Compound	Space group	Method	Average volume per atom [Å³/atom]	experiment
La2CrO6	C2/c	GGA-PBE	14.5	volume 14.26 Å³/atom (diffraction)